First-principles data

Formula; Symmetry; Case; Functional; Remark; Result; expt.
orthorhombic Mo2 Ta1(110); Fmmm; 5.3 Å film; DFT (PBE); -; D(E) averaged from about 0.2 eV below to about 0.2 eV above EF 1.109 states/eV per atom; -
NiB; Cmcm; (001) surface, 10.4 Å film; DFT (PBE); -; work function Φ 5.2 eV; -
orthorhombic V1 W3(010); Cmmm; 4.4 Å film; DFT-LDA; -; D(E) averaged from about 0.2 eV below to about 0.2 eV above EF 1.245 states/eV per atom; -
hexagonal In1 S1; P6₃/mmc; sheet, 4 layers; PBE+D3(BJ); -; "average distance from each atom to its closest neighbor 2.529 Å; thickness between the outermost atoms 29.41 Å; mean interlayer d-spacing 8.079 Å"; -
rhombohedral ordered In₀.₅Ga₀.₅Se; R3m; -; MS2; -; electron effective mass m* 0.11 m0; -
beta1-Cu₃Al(110); -; 4.1 Å film; DFT (PBE); -; work function Φ 4.7 eV; -
YCrO3; Pnma; -; DFT-LDA; not the ground state; highest spin moment of any atom 2.935 μ_B; ordered moment 2.45 μB (orthorhombic perovskite, for Cr, 12 K, neutron powder diffraction)
rutile VO₂(100); -; 6.9 Å film; DFT (PBE); -; work function Φ 5.8 eV; VO2 (P21/c): work function 4.81 eV
hexagonal-diamond Ge(101̄0); P6₃/mmc; 3.5 Å film, hydrogen-capped; DFT (PBE); -; ionization potential 4.8 eV; -
rutile CrO2; P42/mnm; (100) surface, 11.1 Å film; DFT (PBE); -; work function Φ 6.1 eV; -
trigonal ordered Mg₀.₂₅Cd₀.₂₅Zn₀.₅S(112̄0); P3m1; 9.8 Å film; r2SCAN meta-GGA; doubtful: it includes the strain energy of another functional's geometry; surface formation energy 0.5 J m⁻²; -
beta-H₂CdO₂; -; sheet, 1 layer; HSE06@PBE; -; computed energy gap 3.9 eV; H2CdO2 (P-3m1): band gap 4.45 eV (nanostructure, 40 nm, optical absorption)
orthorhombic O1 Zn1; Immm; neutral missing Zn atom (v_Zn), under -1% of biaxial strain in the (110) plane, 32-atom cell, O-rich; DFT (PBE); -; defect formation energy 1.1 eV; -
trigonal ordered AlAs₀.₅Sb₀.₅(112̄0); P3m1; 4.2 Å film; DFT (PBEsol); -; surface formation energy 0.5 J m⁻²; -
rhombohedral ordered In₀.₅Al₀.₅As₀.₅Sb₀.₅(112̄0); R3m; 8.6 Å film; DFT (PBEsol); -; ionization potential 4.9 eV; -
orthorhombic Hf1 O8 Sn3(010); Cmmm; 6.9 Å film; DFT (PBE); -; surface formation energy 0.9 J m⁻²; -